Task: estimate the r²SCAN+rVV10 result for Na2RuI6 in R-3.
Answer: G_VRH 7.38 GPa, isotropic Young's modulus in the Voigt–Reuss–Hill (VRH) scheme 18.96 GPa, c11 27.58 GPa, c12 12.31 GPa, c13 8.52 GPa and c33 20.81 GPa

Task: estimate the rVV10 result for MgGa2Se4 in R-3m (on the lattice of MgAl2Se4) (remark: doubtful: the gap is so narrow that the bands may be crossed or inverted).
Answer: theoretical direct band gap 0.047 eV
As measured, unstrained MgGa2Se4 (R-3m) has a band gap of 2.2 eV (290 K, optical absorption).

Task: estimate the r2SCAN result for Ga4NP2Sb in P3m1 (under uniaxial strain of +1% in the [1-100] direction).
Answer: cell volume per atom 20 Å^3/atom

Task: estimate the HSE06 result for Nb2N (diniobium nitride) in P6_3/mmc (fixed Mo2N cell).
Answer: theoretical bandgap energy 0.0 eV
Experimentally, unstrained Nb2N (phase not stated) has a band gap of 0 eV (a metal, no gap).

Task: estimate the HSE06 result for TiNb2CN2 in P3m1.
Answer: c33 808.3 GPa, c44 102.9 GPa, largest atomic spin magnetic moment 0.383 μB, Poisson's ratio (Voigt–Reuss–Hill average) 0.264, polycrystalline longitudinal sound velocity 8.599 km s⁻¹ and speed of sound (shear waves, polycrystal) 4.871 km s⁻¹

Task: estimate the r²SCAN+D3(BJ) result for BaBi2O4 in C2/m (under 6 GPa).
Answer: frequency of the lowest Γ-point optical mode (negative values denote imaginary frequencies) 44.05 1/cm

Q: What does HSE06 give for ScTeSe in Cm?
A: The cell volume per atom is 28 Å^3/atom.

Q: What does PBEsol give for Al2InGa2As5 in Cm?
A: The heat of formation is -0.3 eV/atom.